Crystal, Space group, Case, Functional, Remark, Result, experimental value
Ti3Pt5, "P4/mmm, #123", "(110) face, 11.7 Å film", optPBE-vdW, -, work function Φ 4.77 eV, -
Hf2WSi2, P4/mbm, "(100) surface, 6.6 Å film", HSE06 hybrid DFT, -, theoretical E_g 0.00 eV, -
Zr2PtGe2, "C2/m, #12", -, PET-MAD-S 1.6 (machine-learned potential), -, mean atomic volume 18.2 Å3/atom, -
Ir4RhAl5, "P4/mmm, #123", "(110) face, 6.3 Å film", r2SCAN meta-GGA, -, surface energy 2.17 J/m2, -
Hf5Si3, P63/mcm, "Ga substituting for Si, 1 in 12", DFT (PBEsol), -, ΔE_sub 0.76 eV, -
CoPd3Si4, "Pm, #6", "As substituting for Si (AsSi) (site 4 of 4), 1 in 16", PET-OMat-S (machine-learned potential), -, ΔE_sub 0.65 eV, -
PbFCl-type CeOCl, "P4/nmm, #129", "neutral interstitial Li atom (Li_i), 24-atom cell", r2SCAN meta-GGA, "doubtful: the cells may be in different spin or electronic states, so their differences needn't come from the stated change", DOS within ~0.4 eV of E_F 0.518 states/eV per atom; degree of spin polarisation around E_F 95.33 %, -
ScPt2Zn, "I-4m2, #119", "(100) face, 5.7 Å film", SCAN+rVV10, -, DOS within ~0.2 eV of E_F 0.650 states/eV per atom, -
KTaO3, "R-3, #148", -, r2SCAN meta-GGA, -, formation energy -2.88 eV per atom, "KTaO3 (perovskite, Pm-3m): formation enthalpy = -1408 kJ/mol, or -2.919 eV/atom (powder, calorimetry)"
YScAgCu, -, "thin (110)-oriented layer, about 10 Å thick", MGGAC, -, work function Φ 3.48 eV, -
BaCu2HfSe4, "I222, #23", "(100) face, 12.6 Å film", r2SCAN+SOC, -, ionization potential 5.38 eV, -
Zn3GeTe2F6, C2, "Bi substituting for Te, 12.5% Bi", HSE06 hybrid DFT, doubtful, theoretical widest DOS gap near the Fermi level E_F 0.872 eV, -
GeSi11, "Fmm2, #42", "In substituting for Si (InSi) (site 6 of 8), 1 in 33", r2SCAN meta-GGA, -, length of lattice vector a 3.885 angstrom; cell length b 9.433 angstrom; lattice constant c 28.56 angstrom; avg. dopant–NN distance (4 neighbors) 2.559 angstrom; atomic volume change ΔΩ/Ω_0 1.495 %, -
MgSO4, "I-4, #82", "(100) face, 13.1 Å film", DFT-LDA, -, EA 3.64 eV, -
Ca2NH, R-3m, "(11-20) surface, 7.1 Å film", GW (G₀W₀@r2SCAN), -, theoretical E_g 2.42 eV, -
Ir2AuZn3, "Cmmm, #65", -, DFT-LDA, -, DOS within ~0.4 eV of E_F 0.237 states/eV per atom, -